Calculated properties

Within WC, Au1 Mg1 Sr2 (Amm2) is found to have a formation energy per atom of -0.44 eV per atom. C1 N1 Ta2 (Amm2) was studied in DFT (LDA) (remark: doubtful: it includes the strain energy of another functional's geometry), where its formation energy per atom equals -1.05 eV per atom. Ca1 Ce2 O6 Zr1 (R-3) was studied in DFT-PBEsol, where its formation energy per atom equals -3.26 eV per atom. Within DFT-PBEsol, BiGaO3 (Pmc21) is found to have a formation energy per atom of -1.58 eV per atom. La2 Zn1 (C2/c) was studied in MS2 (remark: doubtful: it includes the strain energy of another functional's geometry), where its formation energy per atom equals -0.12 eV per atom. Within DFT (LDA), Al2 Ba1 O4 (P6322) (remark: doubtful: it includes the strain energy of another functional's geometry) is found to have a formation energy per atom of -3.41 eV per atom. Measurements on Al2 Ba1 O4 (P63) find a formation enthalpy of -2324 kJ/mol (298 K, Kubaschewski's thermochemical tables). Within rVV10, Ba1 I1 Te1 (Immm) is found to have a formation energy per atom of -1.68 eV per atom. Within DFT (LDA), monoclinic Nb6C5 (C2/m) (remark: doubtful: it includes the strain energy of another functional's geometry) is found to have a formation energy per atom of -0.71 eV per atom. Ag1 As1 Cl6 Rb1 (C2) was studied in optB88-vdW, where its formation energy per atom equals -1.06 eV per atom. Within SCAN, Au1 Hf1 Mn1 Rh1 (F-43m) (remark: doubtful: it includes the strain energy of another functional's geometry) is found to have a formation energy per atom of -0.64 eV per atom. Cu2 Ga2 Mg1 Y1 (P-3m1) was studied in hybrid DFT (HSE06), where its formation energy per atom equals -0.42 eV per atom. Within DFT-PBEsol, Hg1 Pb2 S6 Sn3 (C2/m) is found to have a formation energy per atom of -0.43 eV per atom. Within DFT (LDA), Fe3 Ir1 Sc2 (R-3m) (remark: doubtful: it includes the strain energy of another functional's geometry) is found to have a formation energy per atom of -0.51 eV per atom. Mg1 Pb4 Se2 Te3 (R3m) was studied in DFT (r2SCAN), where its formation energy per atom equals -0.50 eV per atom. cubic Laves phase ZrCo2 was studied in MACE-MPA-0 (machine-learned potential), where its formation energy per atom equals -0.31 eV per atom. Measurements on it find a formation enthalpy of -107 kJ/mol (298 K, direct synthesis calorimetry). Ge4 S4 Se1 Sn2 Te1 (Cm) was studied in hybrid DFT (HSE06), where its formation energy per atom equals -0.19 eV per atom. Within rVV10, S5 Se1 Zr3 (R3) is found to have a formation energy per atom of -1.64 eV per atom. Within PET-OMAD-S (machine-learned potential), As4 Ge3 (P-43m) is found to have a formation energy per atom of 0.01 eV per atom. Within rev-vdW-DF2, I7 Pb1 Sc1 Sn1 (Cm) is found to have a formation energy per atom of -1.20 eV per atom. Within SCAN, Cu2 Pt1 Zr1 (P4/mmm) is found to have a formation energy per atom of -0.42 eV per atom. BeB2C2 (Pnnm) was studied in hybrid DFT (HSE06), where its formation energy per atom equals 0.00 eV per atom. Within DFT (r2SCAN), scheelite-type SrZnF4 is found to have a formation energy per atom of -3.40 eV per atom. Ag2 Al3 La1 (P6/mmm) was studied in hybrid DFT (HSE06), where its formation energy per atom equals -0.43 eV per atom. Cs3 F1 O4 (I4/mmm) was studied in DFT-PBEsol, where its formation energy per atom equals -1.28 eV per atom.